Simulation summary

Q: What does rev-vdW-DF2 give for Mg6Zn4In3Te14 (P-3m1)?
A: The ΔE$_f$ is -0.5 eV/atom.

Q: What does r2SCAN+rVV10 give for ordered TiTe$_{1.5}$S$_{0.5}$ (C2/m)?
A: The magnetization M is 0.0 μB per atom.

Q: What does r2SCAN+U give for Ni$_{29}$Ir$_2$O$_{32}$ (R$\bar{3}$m)?
A: The density ρ is 7.29 g/cm^3 and the signed distance to the hull of all other phases (positive above) is 49 meV/atom.

Task: estimate the DFT (r2SCAN) result for BaIr$_2$P$_2$ (P3$_2$21).
Answer: theoretical band gap E$_g$ 0.2 eV

Q: What does r2SCAN+rVV10 give for Ba$_2$C$_3$ (C2/m)?
A: The density ρ is 5.08 g/cm^3, the signed distance to the hull of all other phases (positive above) is -40 meV/atom and the E$_{coh}$ is 5.67 eV/atom.

Task: estimate the r2SCAN+rVV10 result for Cs$_2$Sc$_9$Te$_{12}$ (P$\bar{3}$1m).
Answer: volume 32 Å³/atom

Task: estimate the DFT (r2SCAN) result for VNi$_{12}$CuZn$_2$ (P4/mmm).
Answer: ΔE$_f$ -0.1 eV/atom

Q: What does DFT (PBEsol) give for the RbNi$_2$P$_4$ (101) surface (I4/mmm) (no spin)?
A: The electron work function is 3.0 eV.

As measured, C (diamond, Fd-3m) has a surface energy of 5 J/m² (freshly cleaved, rounded value).
Task: estimate the DFT (r2SCAN) result for a (100) slab of cubic diamond (C).
Answer: γ$_{surf}$ 5.2 J/m²

Q: What does r2SCAN+U+rVV10 give for Ba$_2$NiF$_6$ (P$\bar{3}$m1) (remark: the magnetic order is undecided)?
A: The magnetization M is 0.0 μB per atom.

Q: What does hybrid DFT (HSE06) give for ZnBe$_2$Te$_3$ (P6$_1$)?
A: The theoretical band gap E$_g$ is 2.8 eV.

Task: estimate the DFT (r2SCAN) result for Li3Pr8CuTa4O24 (P-1) (remark: 4f moments left out).
Answer: magnetization M 0.0 μB per atom

Task: estimate the DFT (r2SCAN) result for Ti$_3$C (P$\bar{6}$m2).
Answer: density ρ 4.52 g/cm^3, signed distance to the hull of all other phases (positive above) 50 meV/atom, E$_{coh}$ 5.93 eV/atom and electronic DOS g(E$_F$) 0.64 per eV per atom

Q: What does DFT (r2SCAN) give for YCoAl2 (Cmcm)?
A: The bulk modulus is 95 GPa.

Task: estimate the r2SCAN+rVV10 result for InNbO4 (P2/c).
Answer: ΔE$_f$ -2.6 eV/atom

Q: What does DFT (r2SCAN) give for Sc$_2$Ir$_3$Bi (P4/nmm)?
A: The ΔE$_f$ is -0.6 eV/atom.

Task: estimate the the study of a defect (r2SCAN+rVV10, against HSE06's band edges) result for a hydrogen interstitial in Ag2HgSnTe2S2 (C2).
Answer: E$_{form}$ (mid-gap Fermi level, growth conditions favoring the defect) 0.90 eV

Q: What does r2SCAN+rVV10 give for MoO$_2$Cl$_2$ (Fmm2)?
A: The volume is 21 Å³/atom.

Task: estimate the r2SCAN+rVV10 result for YScS$_3$ (Pnma).
Answer: volume 21 Å³/atom

In experiments on Tb2FeSi2 (C2/m), the volume is 19.24 Å³/atom (diffraction).
Task: estimate the RPBE result for Tb$_2$FeSi$_2$ (C2/m) (compare: elements) (remark: 4f levels left out).
Answer: RPBE equilibrium volume 19.88 Å³/atom and E$_{form}$ (GGA-RPBE) -0.661 eV/atom

Task: estimate the DFT (PBEsol) result for V$_3$W$_{13}$SnAs (I4mm).
Answer: ⟨γ⟩_Wulff 1.09 J/m², largest {hkl} Wulff area fraction 76 %, flatness of the Wulff polyhedron 6.06, equilibrium crystal shape (ECS) elongation 1, sphericity of the Wulff shape 0.56 and formation energy E$_f$ of 5 nm NPs 0.179 eV/atom

Q: What does rev-vdW-DF2 give for Na$_2$SeS$_4$ (P2$_1$2$_1$2)?
A: The density ρ is 2.42 g/cm^3.

Task: estimate the DFT (r2SCAN) result for Cu$_3$Ge (P6$_3$/mmc).
Answer: density ρ 8.83 g/cm^3, signed distance to the hull of all other phases (positive above) 19 meV/atom, E$_{coh}$ 3.87 eV/atom and electronic DOS g(E$_F$) 0.25 per eV per atom

Q: What does r2SCAN+rVV10 give for NaMg$_2$Hf$_3$ (P$\bar{6}$m2)?
A: The magnetization M is 0.0 μB per atom.